Calculated properties

Within AM05, cubic CsCaBr3 (-0.5% strain applied along the [001] axis) is found to have a computed minimum direct band gap of 4.737 eV. Within DSH, LuOBr [No. 129] (cell parameters taken from LaOBr) is found to have a computed minimum direct band gap of 5.341 eV. Within mBEEF, LaInTe2 [No. 160] (-2% strain applied along the [11-20] axis) is found to have a computed minimum direct band gap of 1.695 eV. Sc2AlN3 [Immm] was studied in LDA, where its computed minimum direct band gap equals 1.484 eV. Within HSE06, SrZnO2 [R-3m] (-2.4% biaxial strain in the (0001) plane) is found to have a computed minimum direct band gap of 4.444 eV, a strain energy of 7.181 meV atom⁻¹ and a mean in-plane normal stress in the tension-positive convention of -2.445 GPa. Experimentally, SrZnO2 (Pnma) has a band gap of 3.95 eV (nanostructure, optical absorption edge). Within evGW0@r2SCAN, GaAl3N4 [No. 215] (under biaxial strain of -0.75% in the (001) plane) is found to have a computed minimum direct band gap of 5.069 eV. Measurements on Al0.75Ga0.25N (alloy, wurtzite, P63mc) find a band gap of 5.25 eV (film, 300 K, deep-UV photoluminescence). Cu2Au2SnPbO4 [No. 5] was studied in HSE06, where its computed minimum direct band gap equals 1.907 eV and its m_h* (harmonic average over directions) equals 0.728 m_e. Within mBJ, AgIn2PSe2 [No. 119] (under biaxial strain of -0.5% in the (001) plane) is found to have a computed minimum direct band gap of 0.964 eV. Within HSE06, In3Al2P3As2 [No. 160] is found to have a computed minimum direct band gap of 1.445 eV. Within LDA, SiGe [R-3m] (-0.75% biaxial strain in the (0001) plane) is found to have a computed minimum direct band gap of 0.449 eV. Al6P5As [No. 156] (at p = 0.5 GPa) was studied in HSE03, where its computed minimum direct band gap equals 2.822 eV. Sr2MgSe3 [No. 71] (cell parameters taken from Ca2MgSe3) was studied in HSE06, where its computed minimum direct band gap equals 3.395 eV and its median photon energy of the optical transitions equals 7.195 eV. RbMg4As3 [No. 123] was studied in HSE03, where its computed minimum direct band gap equals 1.789 eV. Ga5Al3Sb4As4 [No. 38] was studied in B1WC, where its computed minimum direct band gap equals 0.928 eV. Within HISS, LuScTe2BrCl [No. 25] (under biaxial strain of +3% in the (001) plane) is found to have a computed minimum direct band gap of 2.348 eV. Within HISS+SOC, AgCuGa2Se4 [No. 121] is found to have a computed minimum direct band gap of 1.240 eV and a m_h* (harmonic average over directions) of 0.274 m_e. Ba2SrCaO4 [No. 10] (applied [100]–[010] shear of +3.6%) was studied in r2SCAN, where its computed minimum direct band gap equals 2.746 eV. Within HISS, stannite Cu2ZnGeS4 [I-42m] (+0.8% uniaxial strain along [001]) is found to have a computed minimum direct band gap of 2.378 eV, a strain energy of 0.246 meV atom⁻¹ and a σ (uniaxial, tension positive) of 0.533 GPa. When unstrained Cu2ZnGeS4 (stannite, I-42m) is measured, the band gap is 2.25 eV (300 K, direct). Sr3Mg2Cu2As4 [No. 164] was studied in vdW-DF3-opt1, where its computed minimum direct band gap equals 0.456 eV. CsK2As [No. 225] was studied in SCAN, where its computed minimum direct band gap equals 1.437 eV. kesterite Ag2ZnSiS4 was studied in HSE06, where its computed minimum direct band gap equals 3.001 eV. In experiments on Ag2ZnSiS4 (monoclinic, Pc), the band gap is 3.28 eV (direct). Within GW (G₀W₀@r2SCAN), GaAl4N5 [No. 87] (uniaxial [001] strain of +1.5%, laterally clamped) is found to have a computed minimum direct band gap of 5.461 eV. Within HSE06, Mg6SO3Se2 [No. 1] (under biaxial strain of +2% in the (100) plane) is found to have a computed minimum direct band gap of 2.643 eV. wolframite-type InVO4 was studied in HSE06, where its computed minimum direct band gap equals 3.107 eV.